Simulation summary

Within r2SCAN+rVV10, RhVS4 [P2/m] is found to have a formation energy per atom of -0.8 eV per atom.
Within r2SCAN+rVV10, Ni2Se3 [R-3] is found to have a volumetric mass density of 6.83 g cm⁻³, an atomisation energy per atom of 3.93 eV per atom and a density of states at the Fermi level of 0.398 per eV per atom.
Within DFT (r2SCAN), NiSbAs [Pbca] is found to have a V/N of 18 Å³ per atom.
Within r2SCAN+rVV10, a (01-18)-oriented surface of BiSbSe3 [R3m] is found to have a surface energy of 0.3 J m⁻².
rubidium polyphosphate (RbPO3) [P1] was studied in DFT (r2SCAN), where its formation energy per atom equals -2.4 eV per atom. Experimentally, RbPO3 (P21/c) has a formation enthalpy of -1237 kJ/mol (298.15 K, National Bureau of Standards evaluation of decomposition pressures).
Within r2SCAN+rVV10, ZrO(CO3) [C2/m] is found to have a formation energy per atom of -2.5 eV per atom.
YZr3O3N3 [I213] was studied in DFT (r2SCAN), where its net magnetization equals 0.0 μ_B/atom.
WMoCr2C4 [R-3m] (without spin polarization) was studied in DFT (r2SCAN), where its G equals 145 GPa and its modulus of elasticity in tension equals 382 GPa.
Within r2SCAN+rVV10, Te2SO7 [Pmn21] (no spin) is found to have a V/N of 14 Å³ per atom. As measured, Te2SO7 (Pmn21) has a volume of 14.33 Å³/atom (diffraction).
Within DFT (r2SCAN), Ba3MoS6 [P1] is found to have a formation energy per atom of -1.7 eV per atom.
Within the RPA on the volume (on r2SCAN's orbitals), CsRb2TlAt4 [Pmm2] is found to have a V0 (RPA) of 47.18 Å³ per atom.
Within DFT (r2SCAN), a (210)-oriented surface of Co2Rh [Pnma] is found to have a surface energy of 2.3 J m⁻².
Within r2SCANh, NaCu3Mg2Ru2O12 [Pn-3] is found to have a formation energy per atom of -1.4 eV per atom.
A (110)-oriented surface of Ti3NbCo8Al4 [Pm-3m] was studied in DFT (PBEsol), where its surface energy equals 2.4 J m⁻².
LuMn2Al4 [I4/mmm] was studied in DFT (r2SCAN), where its G equals 68 GPa and its modulus of elasticity in tension equals 161 GPa.
Within optB86b-vdW, TiTl2 [R-3m] is found to have a V/N of 23 Å³ per atom.
HfTi10MnB24 [Cmmm] was studied in DFT (r2SCAN), where its formation energy per atom equals -1.0 eV per atom.
Within DFT (r2SCAN), Fe12ThO20 [F23] is found to have a formation energy per atom of -1.7 eV per atom.
Zr3RuB4 [Pmmm] was studied in DFT (r2SCAN) (remark: the magnetic order is undecided), where its net magnetization equals 0.0 μ_B/atom.
Within r2SCAN+rVV10, KGaSe2 [I-4m2] is found to have a volumetric mass density of 4.30 g cm⁻³, an energy above the lowest-energy combination of other phases of 64 meV atom⁻¹ and an atomisation energy per atom of 3.41 eV per atom.
Within DFT (r2SCAN), a (3-1-21)-oriented surface of MnFe3Si4 [R3] is found to have a surface energy of 2.0 J m⁻².
Mn22CoB6 [C2] was studied in DFT (r2SCAN), where its volumetric mass density equals 6.87 g cm⁻³, its energy above the lowest-energy combination of other phases equals 59 meV atom⁻¹, its atomisation energy per atom equals 4.05 eV per atom and its density of states at the Fermi level equals 0.46 per eV per atom.
HoOBr [P4/nmm] was studied in DFT (r2SCAN), where its clamped-ion permittivity ε∞ computed with the r2SCAN functional equals 3.97.
MnSnVO6 [P21/c] was studied in r2SCAN+U, where its volumetric mass density equals 4.98 g cm⁻³ and its energy above the lowest-energy combination of other phases equals 58 meV atom⁻¹.
Within HSE06 fit to orders, AgNiFeSnO5 [Pmn21] (transition: Néel) is found to have a θCW (HSE06, fit to magnetic configurations) of -1322 K.
CoRhO3 [R3c] was studied in hybrid DFT (HSE06), where its theoretical direct band gap equals 2.51 eV.
Within DFT (r2SCAN), FeAl3C3 [R3m] is found to have a site magnetic moment (max.) of 2.76 μB, a saturation magnetization of 0.00 T and an energy gain of the FM state over the most stable alternative spin configuration of -400 meV per magnetic atom.
Nb3VN4 [P63/mmc] (double counting: fixed, bands: r2scan, kelvin: 600) was studied in r2SCAN+DMFT at 600 K with a fixed double counting, paramagnetic, where its DMFT spectral gap in the paramagnetic state equals 0.0 eV and its max. long-lived local moment mz (DMFT, PM phase) equals 1.33 μB.
W3Se5S5 [P1] was studied in r2SCAN+rVV10, where its G equals 17 GPa and its modulus of elasticity in tension equals 43 GPa.
RhPtZn2 [Fm-3m] was studied in DFT (r2SCAN), where its theoretical band gap equals 0.0 eV.
The (10-10) surface of ScV2Re3C4 [P63/mmc] was studied in DFT (r2SCAN), where its work function Φ equals 4.3 eV.
Cu10In4Ga5AlS20 [I-4] was studied in AMSET (on r2SCAN's bands), where its electron mobility μn in the solar cell equals 614.4 cm2/V·s and its hole mobility in the cell equals 35.2 cm2/V·s.